Computed values

Calculations on Ni on the Al site in InAlP$_2$ [#115] with the study of a defect (r2SCAN, along one configuration coordinate) yield a full width at half-maximum (FWHM) of the defect-related PL band at 300 K of 0.28 eV and a Huang-Rhys factor of the defect of 7.3.

With PBEsol, we obtain for a (11$\bar{2}$0) slab of MoTe [#176] a work function of 4.87 eV.

With r2SCAN, we obtain for a (010) slab of Cd$_3$Te$_2$Se [#9] (remark: on (010), next to Cd and Se) a r2SCAN activation energy for H$_2$ dissociation from the gas phase of 1.185 eV, a dissociative chemisorption energy of H$_2$ with fragments on neighbouring sites at the r²SCAN level of 1.02 eV and a r2SCAN saddle-point energy for H$_2$ dissociation of 1.19 eV.

Calculations on a neutral Zn monovacancy in Zn$_2$GaO$_2$N [#36] (at the Zn-rich extreme) with r2SCAN yield a formation enthalpy of 5.07 eV.

With r2SCAN+rVV10, we obtain for Li2ZnCl4 [Pnma] a V/N of 19.9 Å^3/atom. In the lab, it shows a volume of 20.68 Å³/atom (diffraction).

With PBEsol, we obtain for a (103) slab of Hf$_4$PdAg [#123] a work function of 4.06 eV.

Calculations on Pd$_5$GaAl$_2$ [#139] with r2SCAN yield a V/N of 14.4 Å^3/atom.

Calculations on the (001) surface of MgBeSn2P4 [I-4] with r2SCAN (remark: may be polar) yield an E$_{surf}$ of 0.96 J/m^2.

With r2SCAN, we obtain for a (010) slab of Th$_2$CoC [#63] (spin polarization neglected) an E$_{surf}$ of 0.92 J/m^2.

Calculations on a (01$\bar{1}$1) slab of BaMg$_7$Zn$_4$O$_{12}$ [#156] with r2SCAN (remark: perhaps lowered by a distortion) yield an E$_{surf}$ of 0.45 J/m^2.

Calculations on the (131) surface of VCoAl [Cmcm] (no spin) with PBEsol yield an E$_{surf}$ of 2.47 J/m^2.

Calculations on CaAg$_2$Zn$_9$ [#141] with HSE06 yield a calculated electronic band gap of 0.00 eV.

With r2SCAN, we obtain for Nd$_2$Hg$_7$ [#164] a ρ$_{calc}$ of 12.76 g cm⁻³, a ΔE vs. competing phases of 41 meV per atom and a density of states at the Fermi level of 0.29 per eV per atom.

Calculations on Nd$_4$ZrN$_5$ [#79] with r2SCAN yield a formation energy per atom of -1.67 eV per atom.

Calculations on Y$_2$Co$_3$Ge$_5$ [#72] with r2SCAN yield a formation energy per atom of -0.53 eV per atom.

With r2SCAN, we obtain for Ba2ZnS3 [Pnma] a V/N of 26.9 Å^3/atom. When Ba2ZnS3 (Pnma) is measured, the volume is 26.74 Å³/atom (diffraction).